Simulation summary

Measurements on CdS (P63mc) at ambient pressure find a band gap of 2.4 eV (bulk). When greenockite (cadmium(II) sulfide) (at 3 gigapascals) is calculated with GW (G₀W₀@PBE), the calculated Eg (direct) is 2.035 eV. Experimentally, HfS3 (monoclinic ZrSe3-type, P21/m) has a smallest direct gap of 2.3 eV (nanostructure, UV-vis-NIR absorption). We ran HSE06@PBE on HfS3 (P21/m) and found that its calculated Eg (direct) is 2.065 eV. When unstrained C (diamond, Fd-3m) is measured, the smallest direct gap is 7.0 eV (approximate, optical spectrum threshold). When hexagonal diamond (carbon) (-4.5% (10-10) biaxial strain) is calculated with HSEsol, the calculated Eg (direct) is 5.189 eV. We ran GW (G₀W₀@PBE) on zinc silicon nitride (R3m) (+1% (0001) biaxial strain) and found that its calculated Eg (direct) is 1.654 eV. We ran GW (G₀W₀@PBE) on ordered Na0.5Li0.5Cl0.5Br0.5 (R3m) (ε_[0001] = -2.25%, uniaxial) and found that its calculated Eg (direct) is 7.125 eV. When Cs6OBr4 (R-3c) (-0.8% (0001) biaxial strain) is calculated with DFT-PBEsol, the calculated Eg (direct) is 1.905 eV. When HfZr2TiS8 (P-4m2) is calculated with PBEsol+U, the calculated Eg (direct) is 0.726 eV. When LiLaW2Se8 (I-4) is calculated with HSE06@PBE, the calculated Eg (direct) is 1.175 eV.